Calculated properties

According to rVV10, SbB5N6 in No. 187 has a volume of 12.2 Å^3/atom. At the PBE level, cubic barium titanate in No. 221 (+1% (001) biaxial strain) shows a volume of 13.3 Å^3/atom. When unstrained BaTiO3 (Pm-3m) is measured, the volume is 12.87 Å³/atom (diffraction). According to MACE-MPA-0 (machine-learned potential), Ge5Si9 in No. 160 has a volume of 21.3 Å^3/atom. At the GFN1-xTB (tight binding) level, In4SbP3 in No. 215 (+1.5% (001) biaxial strain) shows a volume of 28.5 Å^3/atom. According to rigid-ion Morse (force field), BST50 in No. 8 (remark: doubtful) has a volume of 12.4 Å^3/atom. At the PET-OMat-S (machine-learned potential) level, MnFePd3Co3 in No. 38 shows a volume of 13.2 Å^3/atom. At the AM05 level, CaFCl in F-43m shows a volume of 19.6 Å^3/atom. In experiments on CaFCl (P4/nmm), the volume is 17.23 Å³/atom (diffraction). At the PBEsol level, SnGeTe2 in No. 160 shows a volume of 28.6 Å^3/atom.